{"formula": "SiO2", "sg": "P3_121", "case": "(0001)-plane biaxial strain: +1.2%", "xc": "PET-OMAD-S (machine-learned potential)", "V/N [Å^3/atom]": 13.2, "experiment": "unstrained SiO2 (P3221): volume 13.03 Å³/atom (diffraction)"}
{"formula": "NiPt2Fe2", "sg": "I4mm", "case": "cell parameters taken from Fe2Co2Ni", "xc": "revTPSS", "magnetic moment [μB per atom]": 1.01}
{"formula": "HgMgSe2", "sg": "P3m1", "case": "P3m1 order with 38% unlike pairs", "xc": "MS2", "remark": "doubtful: it includes the strain energy of another functional's geometry", "ΔE relative to the P63mc configuration [meV/atom]": -2.739}
{"formula": "cubic perovskite SnPbO3", "xc": "GW (G₀W₀@PBE)", "calculated VBM–CBM gap [eV]": 2.20, "experiment": "SnPbO3 (Fd-3m): band gap 2.8 eV (powder, UV-vis diffuse reflectance)"}